First-principles data

Compound & Symmetry & System & Theory & Remark & Result & experiment \\
\hline
PbHgSe2 & R-3m & at 1.5 GPa & LAK & - & average volume per atom 27.6 A^3/atom & - \\
GeSiO$_4$ & P2$_1$ & +1.5% isotropic strain within the (001) plane & PET-MAD-S 1.6 (machine-learned potential) & - & E$_{strained}$ − E$_{unstrained}$ 1.059 meV per atom; ⟨σ$_∥$⟩ (tension positive) 0.760 GPa & - \\
Mo$_4$FeCoB$_4$ & P4/m & (110) in-plane biaxial strain of +2%, no out-of-plane cell relaxation & PW91 & - & magnetic moment per atom 0.20 μB/atom & - \\
α-Ti & P6$_3$/mmc & +5.4% shear deformation between [0001] and [1$\bar{1}$00] & GGA-PBE & - & DOS near E$_F$ (about ±0.2 eV) 1.127 states/eV per atom; Fermi velocity averaged over the Fermi surface 2.601 10⁵ m/s; E$_{strained}$ − E$_{unstrained}$ 7.527 meV per atom; shear stress σ$_s$ 2.362 GPa & - \\
spinel MnRh$_2$O$_4$ & - & - & PBE+U & - & magnetic moment per atom 0.00 μB/atom & - \\
ZnO & F-43m & -4.5% biaxial strain in the (110) plane, other dimensions held & WC & - & E$_{strained}$ − E$_{unstrained}$ 53.40 meV per atom; ⟨σ$_∥$⟩ (tension positive) -17.22 GPa & - \\
Ag$_3$Cu$_2$PdSn$_2$ & R3m & - & GGA-PBEsol & - & DOS near E$_F$ (about ±0.2 eV) 0.294 states/eV per atom & - \\
Rh$_3$Al$_4$ & Cm & - & GGA-PBEsol & - & E$_{form}$ -0.75 eV/atom & - \\
W$_2$Ag & Fmmm & - & EAM (force field) & - & lowest Γ-point phonon frequency excluding acoustic modes (imaginary reported as negative) 54.19 cm^-1 & - \\
H$_2$SiMoO$_6$ & R$\bar{3}$ & - & SevenNet-l3i5 (machine-learned potential) & - & average volume per atom 7.9 A^3/atom & - \\
In$_2$SeS & P$\bar{6}$m2 & - & GW (G0W0@PBE) & - & theoretical bandgap 1.14 eV & - \\
Ni3GeSi2 & Pm & -1% uniaxial strain along [001] & SevenNet-0 (machine-learned potential) & - & average volume per atom 12.3 A^3/atom & - \\
HfZr$_3$O$_8$ & Amm2 & +1.5% axial strain along [100] at fixed cross-section & GGA-PBEsol & - & theoretical bandgap 3.94 eV & - \\
SnGeAs$_2$ & I$\bar{4}$2d & - & LAK & - & DOS near E$_F$ (about ±0.2 eV) 0.217 states/eV per atom & - \\
GaHF$_2$ & P4/mmm & - & GGA-PBE & - & average volume per atom 12.8 A^3/atom & - \\
Eu$_6$CdIn & P$\bar{6}$m2 & - & PET-OMat-S (machine-learned potential) & - & C$_{44}$ 9.39 GPa & - \\
HfSnSe$_4$ & - & 2D form & PET-OMAD-S (machine-learned potential) & - & E$_{form}$ -0.78 eV/atom & - \\
tetragonal perovskite PbTiO$_3$ & - & +3% uniaxial deformation along [110] & GW (G0W0@PBE) & - & theoretical bandgap 3.67 eV & - \\
NbRu$_2$Al & P4/mmm & +2.25% shear deformation between [110] and [001] & DFT-LDA & without LO-TO splitting & highest Γ-point phonon frequency 378 cm^-1 & - \\
Heusler LaAg$_2$In & - & - & MACE-MPA-0 (machine-learned potential) & - & average volume per atom 24.0 A^3/atom & volume = 22.90 Å³/atom (diffraction) \\
MgSiNSb & P3m1 & -2% uniaxial deformation along [0001] & revPBE & - & E$_{strained}$ − E$_{unstrained}$ 2.657 meV per atom; σ (uniaxial, tension positive) -2.086 GPa & - \\
PbHgZn$_2$Te$_4$ & Cm & in the unit cell of CdHgZn$_2$Te$_4$ & GGA-PBE & - & average nearest-neighbor distance 2.702 angstrom; mean distance between the lead site and the 4 closest atoms 3.026 angstrom & - \\
hawleyite (CdS) & - & at a pressure of 2 GPa & GGA-PBEsol & - & unit-cell parameter a 5.774 angstrom; volumetric mass density 4.984 g/cm^3; average nearest-neighbor distance 2.500 angstrom; minimum first-shell distance around S 2.500 angstrom; largest S–ligand distance in the first coordination shell 2.500 angstrom; dilatation ΔV/V -3.061 % & CdS (cF8, F-43m) at ambient pressure: a = 5.83 Å; CdS (cubic, F-43m) at ambient pressure: density = 4.82 g/cm³ \\
brookite (TiO$_2$) & - & -1.5% isotropic strain within the (001) plane & GGA-PBE & - & E$_{strained}$ − E$_{unstrained}$ 5.010 meV per atom; ⟨σ$_∥$⟩ (tension positive) -4.643 GPa & - \\
In$_3$GaTe$_4$ & Cmmm & - & PET-MAD-S 1.6 (machine-learned potential) & - & G$_H$ 17.90 GPa; Young's modulus E in the Hill approximation 46.43 GPa; Poisson's ratio ν$_H$ in the Hill approximation 0.297; polycrystalline longitudinal elastic wave velocity v$_l$ 3.067 km/s; transverse wave speed c$_T$ in a polycrystalline solid 1.649 km/s; Debye temperature derived from elastic moduli 178.1 K & - \\
Li$_2$ZnMnO$_4$ & P$\bar{6}$m2 & - & PET-OMat-S (machine-learned potential) & - & lowest Γ-point phonon frequency excluding acoustic modes (imaginary reported as negative) 105.2 cm^-1 & - \\
Ba$_2$HfTiO$_6$ & Fm$\bar{3}$m & - & DFT-LDA & doubtful: the cells may differ in a second way, such as a distortion that only some of them made, so their differences needn't come from the stated change & average volume per atom 13.1 A^3/atom & - \\
CdSnO$_3$ & R32 & +0.8% isotropic strain within the (11$\bar{2}$0) plane & GGA-PBE & - & theoretical smallest valence-to-conduction band gap at the same k-point 0.623 eV & unstrained CdSnO3 (Pnma): band gap = 3.0 eV (powder) \\
TiMoSe$_4$ & P$\bar{6}$m2 & - & GFN1-xTB (tight binding) & doubtful: it relaxed to a cell whose proportions differ from the given one's by over 8% & average volume per atom 19.9 A^3/atom & - \\
In$_4$AlP$_5$ & Imm2 & at a pressure of 6 GPa & GGA-PBEsol & - & electron effective mass m* 0.11 m_0 & - \\
La$_2$ScFeO$_6$ & R$\bar{3}$ & - & PBEsol+U & - & direction-averaged hole mass m$_h$ (harmonic mean) 1.065 m_0; maximum local spin moment 4.152 μB & - \\
TaNbCN & R3m & -2% biaxial strain in the (10-10) plane & GGA-PBE & - & DOS near E$_F$ (about ±0.2 eV) 0.299 states/eV per atom; Fermi velocity averaged over the Fermi surface 7.712 10⁵ m/s; E$_{strained}$ − E$_{unstrained}$ 17.03 meV per atom; ⟨σ$_∥$⟩ (tension positive) -12.37 GPa & - \\